Computed values

Formula; Symmetry; Case; Method; Result; lab value
hexagonal BaNb2WSe6; P-62m; start: r²SCAN; GW (G0W0 from r²SCAN); computed E_gap 1.56 eV; -
cubic Lu2HgS4; Fd-3m; temperature: 300; Boltzmann equation in PET-MAD, on a structure that the potential relaxed and DFT didn't; "MLIP-BTE ⟨κ_lat⟩ at room temperature 1.57 W/m-K; lattice thermal conductivity (LTC) along the highest-LTC direction, MLFF-based BTE, 300 K 1.57 W/m-K; phonon thermal conductivity κph in the direction where it is lowest, from the Boltzmann equation with an ML potential at room temperature 1.57 W/m-K; anisotropy factor κ_lat(max)/κ_lat(min) at room temperature from the BTE with MLIP force constants 1.00; isotopically pure mean κL at room temperature (MLIP, BTE) 1.58 W/m-K; mean ratio of phonon linewidth to phonon frequency at room temperature from the Boltzmann equation with MLIP force constants 3.1 %"; -
cubic Cs2MnI6; Fm-3m; -; r²SCAN+rVV10; "density 4.98 g/cc; cohesion energy 2.61 eV per atom; density of states at the Fermi level 0.315 per eV per atom"; -
trigonal NaIr3O9; P-3m1; -; DFT (r2SCAN); ΔEf -0.64 eV per atom; -
TlPbBi; P63mc; -; r²SCAN+rVV10; "density 11.30 g/cc; cohesion energy 2.58 eV per atom; density of states at the Fermi level 0.534 per eV per atom"; -
monoclinic ordered K0.5Na0.5SbS2; P2/c; -; r²SCAN+rVV10; ΔEf -0.83 eV per atom; -
monoclinic MgIn2Si2O8; P21/c; -; DFT (r2SCAN); net magnetic moment μ 0.00 μ_B/atom; -
LuIrSn; P-62m; -; r²SCAN+rVV10, for the best-conducting or the mean polarisation; lowest plasmon energy (best-conducting or mean polarization) 16.35 eV; -
tetragonal silver telluride; P4/nmm; spin polarization neglected; hybrid DFT (HSE06); ΔEf -0.14 eV per atom; Ag2Te (P21/c): formation enthalpy = -37.22 kJ/mol (tabulated standard enthalpy of formation)
orthorhombic NbRhB; Pnma; -; DFT (r2SCAN); "density 9.30 g/cc; signed distance to the hull of all other phases (positive above) 107 meV per atom; cohesion energy 6.63 eV per atom; density of states at the Fermi level 0.63 per eV per atom"; -
cubic La3Bi; Pm-3m; -; DFT-PBEsol; "Allen–Dynes logarithmic average frequency 7.7 meV; London magnetic penetration depth of the defect-free crystal 58 nm; superconducting coherence length in the clean limit 70 nm; superconducting gap variation over the Fermi surface 20 %; λep⟨(ħω)²⟩ 69 meV²"; -
monoclinic NbSe2I2; C2/m; -; r²SCAN+rVV10; "computed EP at the smallest direct gap 0.00 eV; computed offset of the absorption edge above Eg 0.19 eV"; -